At the DFT-r2SCAN level, LiP (lithium monophosphide) (P3₂21, #154) shows an electronic permittivity by r2SCAN of 12.48. According to DFT-r2SCAN, Mg₃₆Bi₁₂N₁₁ (P4/mmm, #123) has a density of 5.69 g/cm³, an energy above competing phases of 16 meV/atom, a cohesive energy of 2.99 eV/atom and a states at Fermi level of 0.11 per eV per atom. At the DFT-r2SCAN level, Co2AlSi (Fm-3m) shows a magnetic moment of 0.31 μB per atom. At the isotropic Eliashberg theory in r2SCAN level, Zn₃GaO₄ (I-42m, #121) shows a superconducting temperature by isotropic Eliashberg theory of 0.0 K. According to DFT-r2SCAN, NaInPb2 (P4/mmm) has a density of 8.21 g/cm³, an energy above competing phases of 21 meV/atom, a cohesive energy of 2.43 eV/atom and a states at Fermi level of 0.40 per eV per atom. According to DFT-r2SCAN, a (11-20)-oriented surface of ScAlO₃ (scandium aluminate) (R3c, #161) has a surface energy of 1.73 J/m². According to r2SCAN+rVV10, AlGe₈Sb (Imm2, #44) has a bulk modulus of 68 GPa. At the DFT-r2SCAN level, Ga₄SnSb₃(213) surface (I-42m, #121) shows a surface energy of 0.63 J/m². At the Boltzmann equation in r2SCAN+U level, LiCuO₂ (C2/m, #12) (temperature: 300) shows a mean lattice thermal conductivity at 300 K by the Boltzmann equation in r2SCAN+U of 15.52 W/(m K), a lattice thermal conductivity in r2SCAN+U at 300 K in the worst direction of 5.67 W/(m K), a ratio of the lattice thermal conductivity in r2SCAN+U at 300 K in the best direction to that in the worst of 5.8, a mean width of the phonons, as a share of their frequency, in r2SCAN+U at 300 K of 3.6 % and a share of the lattice thermal conductivity that is tunnelling between modes at 300 K by the Boltzmann equation in r2SCAN+U of 2.05 %. According to r2SCAN+rVV10, O3-NaVS₂ has a shear modulus of 40 GPa and a Young's modulus of 100 GPa. According to Boltzmann equation in r2SCAN, Ba₇Cd₂Zn₄Hf₄O₂₁ (Cm, #8) has a share of the lattice thermal conductivity that is tunnelling between modes at 300 K by the Boltzmann equation in r2SCAN of 24.72 %, a ratio of the best direction's lattice thermal conductivity to the worst's at 300 K by the Boltzmann equation in r2SCAN of 1.08, a lattice thermal conductivity in its worst direction at 300 K by the Boltzmann equation in r2SCAN of 1.48 W/(m K), a mean width of the phonons, as a share of their frequency, in r2SCAN at 300 K of 3.2 % and a mean lattice thermal conductivity at 300 K by the Boltzmann equation in r2SCAN of 1.53 W/(m K). At the DFT-r2SCAN level, Li2V3Se4 (P-3m1) (temperature: 300) shows a share of the heat-carrying phonons' scattering that is by four-phonon collisions at 300 K by the Boltzmann equation in r2SCAN of 8.5 % and a free path beyond which half of the heat is carried at 300 K by the Boltzmann equation in r2SCAN of 28.5 nm. At the DFT-HSE06 level, CaLu₂O₄ (P2/m, #10) (remark: without LO-TO splitting) shows a highest zone-center phonon of 555 cm⁻¹. According to DFT-r2SCAN, Sc₃TaN₄ (P3m1, #156) has a formation energy of -1.96 eV per atom. According to DFT-r2SCAN, LiF (lithium fluoride) (P6₃/mmc, #194) has an electronic permittivity of 1.86, a lowest optical vibration at Γ of 248 cm⁻¹, a highest vibration at Γ, with the longitudinal shift of 681 cm⁻¹ and a mean frequency of the polar vibrations of 317 cm⁻¹. Experiment gives LiF (rock salt, Fm-3m) an electronic permittivity of 1.92. At the DFT-r2SCAN level, NiTiO3 (R3c) shows a volume of 10.0 Å³ per atom. Experiment gives NiTiO3 (R-3) a volume of 10.11 Å³/atom (diffraction). At the LDA against the same structure relaxed again level, HfO₂ (hafnium oxide) (Pbcn, #60) (compare: structure) shows an energy in LDA above the lower structure in its try's report of 57 meV per atom. According to DFT-r2SCAN, Sr5Sm2Rh (R-3m) (remark: 4f moments left out) has a largest atomic moment of 0.13 μB, a magnetisation of 0.03 T and a size of the spin polarisation at Fermi level of 22 %. According to r2SCAN+DMFT at 600 K with a fixed double counting, paramagnetic, with an assumed rate for phonons, CrFe₃Si₄ (Im-3m, #229) (remark: with mostly assumed scattering) has a resistivity at 600 K by DMFT of 38 μΩ cm and a Seebeck coefficient at 600 K by DMFT of 1 μV/K. According to DFT-HSE06, MnSc₂Se₂S₂ (Cm, #8) has a birefringence at 248 nm on HSE06's bands of 0.312 and a refractive index at 248 nm on HSE06's bands of 2.71. At the DFT-r2SCAN level, Sr4IrO6 (R-3c) shows a volume of 14.8 Å³ per atom. Measurements on it find a volume of 14.79 Å³/atom (diffraction). At the DFT-r2SCAN level, ZrTiS₃ (C2/m, #12) shows a largest atomic moment of 0.60 μB, a magnetisation of 0.00 T, a size of the spin polarisation at Fermi level of 0.00 % and a lead of parallel spins over the best other order of -6.9 meV per magnetic atom. According to r2SCAN+rVV10, Cs₂Cd₅SnSe₈ (Cc, #9) has a bulk modulus of 31 GPa. At the DFT-r2SCAN level, Ga₃S₄ (P-3m1, #164) shows a density of 3.76 g/cm³, an energy above competing phases of 162 meV/atom, a cohesive energy of 3.55 eV/atom and a states at Fermi level of 0.47 per eV per atom. At the r2SCAN+rVV10 level, In₂Se₃ (indium(III) selenide) (P-3m1, #164) shows a density of 5.99 g/cm³, an energy above competing phases of 20 meV/atom and a cohesive energy of 3.33 eV/atom. Measurements on In2Se3 (phase not stated) find a density of 5.67 g/cm³ (300 K) and a cohesive energy of 3.05 eV per atom (heats of formation). According to DFT (LDA), NaCl-type yttrium monotelluride has a formation energy of -1.42 eV per atom. According to r2SCAN+rVV10, Mg₂Sn₂As₃P(101) surface (C2, #5) has a surface energy of 0.83 J/m². At the DFT-r2SCAN level, MnPtSb (F-43m, #216) shows a formation energy of -0.61 eV per atom. According to DFT (LDA), NdN (neodymium nitride) (P6₃mc, #186) has a largest longitudinal piezoelectric stress coefficient of 3.27 C/m², a largest longitudinal piezoelectric strain coefficient of 41.3 pC/N, a largest longitudinal piezoelectric voltage coefficient of 119.1 mV m/N, a largest piezoelectric shear coefficient of 44.0 pC/N, a hydrostatic piezoelectric coefficient of 10.3 pC/N and a largest coupling of a longitudinal thickness vibration of 27.7 %. At the DFT-HSE06 level, ordered Cd₀.₁₅Zn₀.₈₅O (Pmm2, #25) shows a density of 5.87 g/cm³ and an energy above competing phases of 26 meV/atom. According to r2SCAN, from the optical spectrum, HfTaN₂ (R-3m, #166) has a plasma energy of the free electrons of 8.87 eV. According to r2SCAN+rVV10, Cs₅Na₄Bi (P4/m, #83) (remark: the magnetic order is undecided) has a magnetic moment of 0.19 μB per atom.